According to HSEsol, Sc3In2Al3N8 (C2/m) (C2/m order with 67% unlike pairs) (remark: doubtful: it includes the strain energy of another functional's geometry) has an E_rel (reference: C2/m ordering, 33% unlike pairs) of 11.05 meV/atom.

At the RPBE level, Ta₂N (P6₃/mmc) shows a N(E) within ~0.2 eV of E_F of 0.506 states/eV per atom.

At the DFT-LDA level, Sn₂SSe₂Te (P3m1) shows a N(E) within ~0.2 eV of E_F of 0.481 states/eV per atom.

At the MACE-MPA-0 (machine-learned potential) level, ScGaN2 (R-3m) (+1.5% uniaxial strain along [0001]) shows an E_strain of 2.522 meV/atom and a uniaxial stress (tension positive) of 5.085 GPa.

At the rVV10 level, Pb₂Si₆C₇Ge (P3m1) (-2.4% biaxial strain in the (0001) plane) shows a N(E) within ~0.4 eV of E_F of 0.156 states/eV per atom.

According to MACE-MPA-0+D3(BJ) (machine-learned potential), Na2MgSn (P63/mmc) (-1% uniaxial strain along [0001]) has a lowest Γ-point phonon frequency excluding acoustic modes (imaginary reported as negative) of 54.05 1/cm.

According to PET-OMat-S (machine-learned potential), Ba₂TiTaO₆ (P4/mmm) (+1% biaxial strain in the (100) plane) has a mean atomic volume of 13.9 Å3/atom.

At the PW91 level, wurtzite GaN (P6₃mc) shows a conduction-band effective mass of 0.16 m₀. Measurements on it find an electron mass of 0.22 m_e (300 K, experimental literature value).